Task: estimate the DFT-r2SCAN result for orthorhombic AlMo5 in Cmmm, no. 65 (in the Nb5Al lattice).
Answer: avg. NN distance rNN 2.821 Å and mean first-shell distance at the Mo site 3.007 Å

Q: What does DFT-PBEsol give for tetragonal PtWZr6 in I4/mmm, no. 139 (at 3 gigapascals) (remark: without LO-TO splitting)?
A: The top zone-centre optical mode is 206 cm^-1.

Task: estimate the GFN1-xTB (tight binding) result for tetragonal AsGaIn4P4 in I-4m2, no. 119 (at 2 gigapascals).
Answer: wavenumber of the lowest-lying optical phonon at the Brillouin zone centre (negative if imaginary) 17.46 cm^-1

Q: What does HSEsol give for V8TeSe3 in I4mm (remark: doubtful: it includes the strain energy of another functional's geometry)?
A: The mixing energy relative to V2Se and V2Te in the P4/nmm structure is 4.229 meV atom⁻¹.

Task: estimate the DFT-r2SCAN result for tetragonal Na2PRbS4 in I-42m, no. 121.
Answer: static εr 6.7

Task: estimate the PET-OMat-S (machine-learned potential) result for hexagonal GaRuY in P-62m, no. 189.
Answer: bulk modulus B0 112 GPa

When Be3N2 (Ia-3) is measured, the volume is 6.75 Å³/atom (diffraction).
Task: estimate the PET-OMAD-S+D3(BJ) (machine-learned potential) result for hexagonal beryllium nitride.
Answer: average volume per atom 6.6 Å^3/atom

Q: What does HISS give for TiNbGe4 in F222?
A: The N(E) within ~0.2 eV of EF is 0.257 states/eV per atom.

Task: estimate the DFT (LDA) result for hexagonal AsLi2PSr2 in P-6m2, no. 187.
Answer: effective mass of electrons 0.42 m₀

Q: What does r2SCAN-L give for hexagonal AlB4Mg in P6/mmm, no. 191 ((1,1) superlattice)?
A: The N(E) within ~0.4 eV of EF is 0.110 states/eV per atom.

Task: estimate the HISS result for tetragonal AuGeYZn2 in I4mm, no. 107.
Answer: theoretical bandgap energy 0.00 eV

Q: What does MS-PBEl give for tetragonal AgPtTi2 in P4/mmm, no. 123?
A: The N(E) within ~0.2 eV of EF is 1.202 states/eV per atom and the Fermi velocity averaged over the Fermi surface is 3.669 10⁵ m/s.

Q: What does DFT-PBEsol give for CsNa2SbSeS3 in Cm?
A: The direction-averaged hole mass mh (harmonic mean) is 1.824 m₀, the G_VRH is 8.25 GPa, the polycrystalline Young's modulus (Hill) is 21.58 GPa, the ω_max(Γ) of the simulation cell is 365.1 cm^-1, the mixing energy relative to CsNa2SbSe4 and CsNa2SbS4 in the I-42m structure is 0.348 meV atom⁻¹ and the VRH Poisson's ratio is 0.308.

Q: What does PET-OMAD-S (machine-learned potential) give for rhombohedral CsInO2 in R-3m, no. 166?
A: The wavenumber of the lowest-lying optical phonon at the Brillouin zone centre (negative if imaginary) is 57.13 cm^-1, the average lattice thermal conductivity at room temperature is 5.748 W m⁻¹ K⁻¹, the κ_lat ⊥ c at room temperature is 6.598 W m⁻¹ K⁻¹, the lattice thermal conductivity in the c direction at room temperature is 4.046 W m⁻¹ K⁻¹ and the isotopically pure lattice thermal conductivity κ_pure at room temperature, averaged over x, y and z is 5.750 W m⁻¹ K⁻¹.

Q: What does PET-OMAD-S (machine-learned potential) give for orthorhombic Al2HfTa in Cmmm, no. 65 (remark: without LO-TO splitting)?
A: The top zone-centre optical mode is 319 cm^-1.

Q: What does DFT-PBEsol give for monoclinic AlC3Ge2NSn in Pm, no. 6?
A: The E_form is 0.18 eV/atom.